* Ag2GaBSe4 (space group I-4, No. 82): PET-OMAD-S (machine-learned potential) volume 21.4 Å³ per atom
* KClF (space group I4/mmm, No. 139): mBEEF volume 22.7 Å³ per atom
* NbAu2 (space group P6/mmm, No. 191): r2SCAN meta-GGA volume 17.2 Å³ per atom; vs measured: volume 16.69 Å³/atom (diffraction)
* CsNdO2 (space group R-3m, No. 166), at 8 GPa: r2SCAN meta-GGA volume 18.4 Å³ per atom; vs measured: CsNdO2 (P63/mmc) at ambient pressure: volume 20.03 Å³/atom (diffraction)
* Pt2AlGaGe2 (space group P-4m2): r2SCAN+SOC volume 17.5 Å³ per atom
* ZrTiV2Si2 (space group P4mm): HSE06 hybrid DFT volume 15.2 Å³ per atom
* half-Heusler TaRhSn, +3% (001) biaxial strain: DFT (PBEsol) volume 19.7 Å³ per atom
* PbGe4SeTe4 (space group I4/mmm, No. 139): PET-MAD-S 1.6 (machine-learned potential) volume 27.5 Å³ per atom
* Ti6InSi (space group P-6m2): MACE-MPA-0 (machine-learned potential) volume 16.8 Å³ per atom
* In5PAs2Sb2 (space group C2/m, No. 12): HISS volume 24.3 Å³ per atom
* Al6PAs5 (space group C222, No. 21), -0.75% (001) biaxial strain: PET-MAD-S 1.6 (machine-learned potential) volume 22.3 Å³ per atom
* In2AlP3 (space group P3m1, No. 156): r2SCAN meta-GGA volume 23.9 Å³ per atom
* Pd: GFN1-xTB (tight binding) volume 15.8 Å³ per atom; vs measured: volume 14.75 Å³/atom (diffraction)
* Sc3ZnAl2 (space group P4/mmm), +1.5% biaxial strain in the (110) plane: HSEsol volume 19.0 Å³ per atom
* K2CaCd2Te4 (space group C2/m): MACE-MPA-0 (machine-learned potential) volume 36.5 Å³ per atom
* TiSnPtS6 (space group R3), -2.4% biaxial strain in the (0001) plane: r2SCAN+D3(BJ) volume 20.3 Å³ per atom
* LaScNi2 (space group Amm2, No. 38): GAM volume 20.4 Å³ per atom
* CaBiS2Br (space group C2/m), +3% biaxial strain in the (010) plane: WC volume 27.8 Å³ per atom
* WReS4 (space group P-6m2, No. 187): r2SCAN+D3(BJ) volume 17.9 Å³ per atom
* In4GaP5 (space group I-4, No. 82), ε_[100] = -1.5%, uniaxial: DFT (PBEsol) volume 24.1 Å³ per atom
* Ti3Cu2 (space group I4/mmm), at 4 GPa: EAM (force field) volume 14.9 Å³ per atom
* Ba2CdO3 (space group Immm, No. 71): DFT (PBEsol) volume 18.0 Å³ per atom
* ZnGa2Se4 (space group P-42m, No. 111): r2SCAN meta-GGA volume 24.0 Å³ per atom
* zinc-blende MgO: rigid-ion Morse (force field) volume 12.1 Å³ per atom; vs measured: MgO (Fm-3m): volume 9.33 Å³/atom (298 K, diffraction)
* Ti2GaAl (space group Fm-3m, No. 225): DFT-LDA volume 15.0 Å³ per atom
* B1 RaSe: LAK volume 41.2 Å³ per atom
* PdAuIn2 (space group Fm-3m, No. 225): DFT-LDA volume 17.7 Å³ per atom
* Zr3TiBi2P2 (space group P3m1, No. 156): r2SCAN meta-GGA volume 21.2 Å³ per atom
* Ti2Ag (space group I4/mmm, No. 139), ε_[001] = -0.5%, uniaxial: LAK volume 18.0 Å³ per atom
* W2RuCuAl8 (space group P312): DFT-LDA volume 14.3 Å³ per atom
* BeCd2HgSe4 (space group Pmm2, No. 25): r2SCAN meta-GGA volume 25.6 Å³ per atom
* Al2CTe (space group P-4m2): PET-OMAD-S (machine-learned potential) volume 18.7 Å³ per atom